Simulation summary

MgCdSe2 (I-42d) was studied in DD-RSH-CAM, where its calculated minimum vertical band gap equals 3.109 eV.
Ag2PdS2 (Cmc21) was studied in r²SCAN+rVV10, where its average volume per atom equals 18.1 Å³/atom.
Within r²SCAN+rVV10+SOC, RuC4O4 (Ibam) is found to have a calculated minimum vertical band gap of 2.491 eV.
Within PET-OMat-S (machine-learned potential), Cs4Ca2Te3S (Cm) is found to have an average volume per atom of 48.3 Å³/atom.
FeNi5 (P4/mmm) was studied in DFT (PBEsol), where its average volume per atom equals 10.5 Å³/atom.
Within HSE06 hybrid DFT, Sr2SH2 (I4/mmm) is found to have a wavenumber of the lowest-lying optical phonon at the Brillouin zone centre (negative if imaginary) of 94.06 1/cm.
Within r2SCAN meta-GGA, Ga2Te3 (I41md) (remark: doubtful) is found to have a direction-averaged lattice contribution to the thermal conductivity at 300 K of 1.466 W/(m K), a lattice contribution to the thermal conductivity normal to the c axis at 300 K of 1.523 W/(m K), a c-axis κ_lat at 300 K of 1.352 W/(m K) and an orientation-averaged phonon thermal conductivity at 300 K for isotopically pure material of 1.478 W/(m K). In the lab, Ga2Te3 (sphalerite, F-43m) shows a thermal conductivity of 1.4 W/(m K) (approximate). In the lab, Ga2Te3 (α, F-43m) shows a thermal conductivity of 0.47 W/(m K) (300 K).
Zn3V2O8 (P-1) (at 5 GPa) was studied in HSE06 hybrid DFT, where its wavenumber of the lowest-lying optical phonon at the Brillouin zone centre (negative if imaginary) equals 50.88 1/cm.
Within DFT (PBEsol), D019 TiAl3 is found to have a shear sound speed (polycrystalline) of 4.597 km/s and a Debye temperature (elastic) of 607.7 K. Measurements on TiAl3 (I4/mmm) find a Debye temperature of 681 K (single crystal, 295 K, from elastic constants, ultrasonic velocities).
MnRhPtIn (F-43m) was studied in DFT (PBEsol), where its average volume per atom equals 15.4 Å³/atom.
Within SOGGA, LaAgZnAl2 (I-4m2) is found to have a ΔH_f of -0.36 eV per atom.
Within r2SCAN meta-GGA, SrCd2O3 (Immm) (keeping the SrZn2O3 lattice) is found to have a mean NN distance of 2.129 Å and a mean distance d_avg of the 5 nearest atoms from the Cd site of 2.131 Å.
Within r2SCAN meta-GGA, SnGe7Pb4 (P3m1) is found to have a wavenumber of the lowest-lying optical phonon at the Brillouin zone centre (negative if imaginary) of 18.07 1/cm.
Within DFT (PBEsol), AuSbSe2 (R-3m) is found to have a Debye temperature (elastic) of 180.6 K.
Within HSE06+D3(BJ), β-GaS (P63/mmc) (started as P63/mmc) (remark: doubtful: it includes the strain energy of another functional's geometry) is found to have a relative total energy (R-3m phase taken as zero) of -5.73 meV per atom.
V3Hg (Pm-3n) was studied in HISS (remark: doubtful), where its average volume per atom equals 16.5 Å³/atom.
Lu2CS (P63/mmc) was studied in HSE06 hybrid DFT, where its B_0 equals 118 GPa.
Within PET-OMat-S (machine-learned potential), ZrNiAgAl (P-3m1) is found to have a single-crystal elastic constant C44 of 50.41 GPa, a ν_VRH of 0.322, a longitudinal acoustic velocity (polycrystalline average) of 5.153 km/s, a shear sound speed (polycrystalline) of 2.643 km/s and a Debye temperature (elastic) of 344.3 K.
Zr2MgAl (Cmmm) was studied in DFT (PBEsol), where its longitudinal acoustic velocity (polycrystalline average) equals 5.535 km/s, its shear sound speed (polycrystalline) equals 3.027 km/s and its Debye temperature (elastic) equals 370.7 K.
Within SCAN0, In3GaAl2N6 (P3m1) is found to have a calculated minimum vertical band gap of 2.451 eV.
Ga2SeS (P2/m) was studied in GW (G0W0 from r²SCAN), where its calculated minimum vertical band gap equals 2.649 eV.
Within r2SCAN meta-GGA, Cu6SnWSe4S4 (Imm2) ((010) biaxial strain, ε = +1.6%) is found to have a wavenumber of the lowest-lying optical phonon at the Brillouin zone centre (negative if imaginary) of 50.30 1/cm.
WMoC (P-3m1) was studied in DFT (PBEsol), where its density of states within about 0.2 eV of the Fermi energy equals 0.478 states/eV per atom, its Voigt–Reuss–Hill shear modulus equals 159.6 GPa, its Young's modulus E in the Hill approximation equals 408.4 GPa, its single-crystal elastic constant C11 equals 528.5 GPa, its single-crystal elastic constant C12 equals 151.5 GPa and its single-crystal elastic constant C13 equals 225.4 GPa.
Within DFT-LDA, VPtSSe3 (Pm) is found to have a magnetic moment of 0.15 μB per atom.
Si3Se4 (Pbam) (+1.6% uniaxial strain along [010]) was studied in DFT (PBEsol) (remark: doubtful: it relaxed to a cell whose proportions differ from the given one's by over 8%; without LO-TO splitting), where its top zone-centre optical mode equals 379 1/cm.
AuPdSn (F-43m) was studied in DFT-LDA, where its wavenumber of the lowest-lying optical phonon at the Brillouin zone centre (negative if imaginary) equals 117.7 1/cm.
CuAgB2S4 (I-4) was studied in r²SCAN+D4, where its average volume per atom equals 15.0 Å³/atom.
Within DFT (PBEsol), NaSe (Immm) is found to have a ΔH_f of -0.76 eV per atom. When NaSe (P-62m) is measured, the formation enthalpy is -46.4 kcal/mol (298 K).
2H-Ag ((11-20) biaxial strain, ε = -2%) was studied in DFT-LDA (remark: without LO-TO splitting), where its top zone-centre optical mode equals 214 1/cm.
Within DFT (PBEsol), InGa3PSb3 (P3m1) (uniaxial strain ∥ [0001]: +1%) is found to have an average volume per atom of 28.0 Å³/atom.
Within AM05, CrLi8 (I4/mmm) is found to have a density of states within about 0.2 eV of the Fermi energy of 0.439 states/eV per atom, a spin polarization around the Fermi energy of -7.69 % and a largest local spin magnetic moment μ_spin of 4.021 μB.
GaAl3As4 (P-43m) ((001) biaxial strain, ε = -1.5%) was studied in GFN1-xTB (tight binding), where its average volume per atom equals 21.9 Å³/atom.